DFT results

- ordered USb0.5As1.5 (space group P-4m2, No. 115): DFT-r2SCAN D_calc 9.71 g/cc, energy relative to competing phases 22 meV/atom, cohesive energy (E_coh) 4.51 eV per atom, N(E_F) 0.36 per eV per atom
- TlICl (space group I4/mmm, No. 139): DFT-HSE06 theoretical band gap 2.44 eV
- GaP (dopant: Be, doping density: 10^16.7/cm³, growth: 1000 °C at anion share 0.4): r2SCAN (remark: an upper limit) common logarithm of the compensating charge per cubic centimetre 12
- NdCuO2 (space group P6_3/mmc, No. 194): DFT-r2SCAN surface energy weighted by Wulff facet area fractions 0.89 J m⁻², percentage of total facet area from the dominant form in the equilibrium morphology 47 %, Wulff shape flatness 1, elongation of the Wulff shape 1.6, sphericity of the equilibrium crystal shape 0.91, energy of formation of a 5 nm nanocrystal -2.324 eV per atom
- Pt/Co/Rh(111) at +2% strain: PBE center of the d band -2.55 eV, minimum site-exchange energy with the second layer 0.78 eV, OH adsorption energy minus the scaling prediction 0.33 eV, oxygen reduction overpotential 0.461 V, hydrogen evolution reaction (HER) overpotential 0.02 V
- CsScW2O8 (space group P-3m1, No. 164): DFT-r2SCAN formation energy per atom -2.71 eV per atom
- ScMg2 (space group P6_3/mmc, No. 194): DFT-r2SCAN mean atomic volume 23.7 Å³/atom
- P in Si(001) (strain +2%, Δμ_As = −0.33 eV): DFT-r2SCAN surface energy σ 0.829 J m⁻², Δμ at which the surface clears -0.917 eV, mean surface stress τ 1.98 N/m, distance to the nearest boundary in the phase diagram 0.56 eV
- nickel diselenide (space group P-1, No. 2): r2SCAN+rVV10 formation energy per atom -0.29 eV per atom; vs observed: NiSe2 (Pa-3): formation enthalpy = -109 kJ/mol (give or take 0.044, at 298 K)
- PrNiH3 (space group Cmcm, No. 63): DFT-r2SCAN (remark: 4f moments left out) net spin moment 0.17 Bohr magnetons per atom
- KIn3S4 (space group I422, No. 97): DFT-HSE06 theoretical band gap 2.38 eV
- KLaSiS4 (space group P2_1, No. 4): r2SCAN+rVV10 formation energy per atom -1.71 eV per atom